First-principles data

Sr2FeNbO6 [C2/m] was studied in r²SCAN, where its formation energy equals -2.87 eV/atom. ScCr2F7 [C2/m] was studied in r²SCAN+U, where its formation energy equals -3.27 eV/atom. Within r²SCAN, orthorhombic CsBiOF₂ [Pnma, No. 62] is found to have a formation energy of -2.29 eV/atom. Within r²SCAN, tetragonal FrAgAt₂ [P4/nmm, No. 129] is found to have a formation energy of -0.86 eV/atom. triclinic MgZr(PO₄)₂·4H₂O [P1̄, No. 2] was studied in r²SCAN+rVV10, where its formation energy equals -2.05 eV/atom. orthorhombic HBO [Pca2₁, No. 29] was studied in r²SCAN, where its formation energy equals -1.42 eV/atom. Experiment gives B3O3H3 (boroxin) a formation enthalpy of -1262 kJ/mol (298 K). Within GGA-PBE, tetragonal samarium nickel germanide SmNi₂Ge₂ [P4/nmm, No. 129] is found to have a formation energy of -0.69 eV/atom. tetragonal intermetallic YScCuZn [P4/nmm, No. 129] was studied in r²SCAN, where its formation energy equals -0.30 eV/atom. Ag2IrO2(AsO4) [P-1] was studied in r²SCAN, where its formation energy equals -0.75 eV/atom. monoclinic rubidium manganese sulfide RbMnS₂ [C2/m, No. 12] was studied in GGA-PBE, where its formation energy equals -0.76 eV/atom. Within r²SCAN, tetragonal lanthanum iron nitride La₂Fe₂N₅ [P4/mmm, No. 123] is found to have a formation energy of -0.61 eV/atom. Within r²SCAN+rVV10, half-Heusler LiMgSb is found to have a formation energy of -0.68 eV/atom. BaBi2O6 [P-31m] was studied in GGA-PBE, where its formation energy equals -1.36 eV/atom. hexagonal intermetallic WOs₃ [P6₃/mmc, No. 194] was studied in r²SCAN, where its formation energy equals -0.05 eV/atom. Within r²SCAN, monoclinic NaSrRuTcO₆ [P2₁, No. 4] is found to have a formation energy of -1.92 eV/atom. Within r²SCAN, tetragonal NiAs₂O₄ [P4₂/mbc, No. 135] is found to have a formation energy of -1.27 eV/atom. Within r²SCAN, orthorhombic tantalum chloride Ta₃Cl₇ [Cmce, No. 64] is found to have a formation energy of -1.50 eV/atom. Within r²SCANh, orthorhombic LiBeBN₂ [Cccm, No. 66] is found to have a formation energy of -1.09 eV/atom. Within r²SCAN, hexagonal intermetallic YAuCd [P6̄2m, No. 189] is found to have a formation energy of -0.73 eV/atom. Within r²SCAN+rVV10, tetragonal potassium lithium copper telluride K₂LiCuTe₂ [P4̄m2, No. 115] is found to have a formation energy of -0.94 eV/atom. Within r²SCAN+rVV10, orthorhombic RbNbTeO₆ [Imma, No. 74] is found to have a formation energy of -2.11 eV/atom. Within r²SCAN, hexagonal intermetallic ThMnCo₄ [P6₃mc, No. 186] is found to have a formation energy of -0.05 eV/atom. Within r²SCAN+U, MnTiF8 [C2/m] is found to have a formation energy of -2.95 eV/atom. tetragonal calcium nickel phosphide CaNi₂P₂ [I4/mmm, No. 139] was studied in GGA-PBE, where its formation energy equals -0.87 eV/atom. Within r²SCAN, cubic lanthanum silver antimonide La₃Ag₃Sb₄ [I4̄3d, No. 220] is found to have a formation energy of -0.90 eV/atom. Within r²SCAN, LiZn2BO4 [I-42m] is found to have a formation energy of -2.07 eV/atom. Within r²SCAN, Sc2CuAuSi2 [P3m1] is found to have a formation energy of -0.72 eV/atom. o-HfO₂ [Pca2₁, No. 29] was studied in r²SCAN, where its formation energy equals -3.82 eV/atom. Experimentally, HfO2 (phase not stated) has a formation enthalpy of -3.78 eV/atom. Within r²SCAN, orthorhombic lanthanum lutetium fluoride LaLuF₆ [Pmn2₁, No. 31] is found to have a formation energy of -4.42 eV/atom. rhombohedral NiTe₆O₁₃ [R3̄, No. 148] was studied in r²SCAN+U, where its formation energy equals -1.17 eV/atom. As measured, it has a formation enthalpy of -2198 kJ/mol (at 298 K, by acid-solution calorimetry). Within rev-vdW-DF2, trigonal sodium titanium chloride NaTi₂Cl₆ [P3̄1m, No. 162] is found to have a formation energy of -1.79 eV/atom. monoclinic hafnium zirconium iodide HfZr₂I₆ [P2₁/m, No. 11] was studied in r²SCAN+rVV10, where its formation energy equals -0.97 eV/atom.